compound, symmetry, measured, method, result
monoclinic RhLa₂SrO₆, "P2₁/c, monoclinic", -, r²SCAN shifted to the HSE06 gap, calculated onset above band gap 0.16 eV; onset of direct absorption at 10 per μm 1.93 eV; direct absorption at 589 nm 24 per μm; efficiency of an ideal solar cell 0.5 μm thick by direct absorption 13.8 %
LaPdCrO6, P-31c, -, HSE06, calculated least direct gap 1.99 eV
cubic Al₁₆Pt₇Hf₆, "Fm-3m, cubic", -, r2SCAN, mean Bader charge (Hf) 1.16 e; mean Bader charge (Pt) -4.61 e; mean Bader charge (Al) 1.58 e
monoclinic FeCo₂Se₄, "C2/m, monoclinic", -, HSE06, calculated least direct gap 0.74 eV
monoclinic Nb₃CuO₈, "P2₁/c, monoclinic", "smallest direct gap = 1.45 eV (powder, optical absorption edge), band gap = 1.3 eV (300 K)", HSE06, calculated least direct gap 1.86 eV; calculated band gap with spin-orbit coupling 1.76 eV
orthorhombic AuSrGe₂, "Cmcm, orthorhombic", -, r2SCAN, formation energy -0.5 eV/atom
Ru2CrSb, Fm-3m, -, r2SCAN, interband ε2 (0.5 eV) 18; interband ε2 (0.75 eV) 17; interband ε2 (1 eV) 18; interband ε2 (1.25 eV) 18; interband ε2 (1.5 eV) 20; interband ε2 (2 eV) 28
trigonal Ta₄Ca₅O₁₅, "P-3c1, trigonal", -, r2SCAN, formation energy -3.3 eV/atom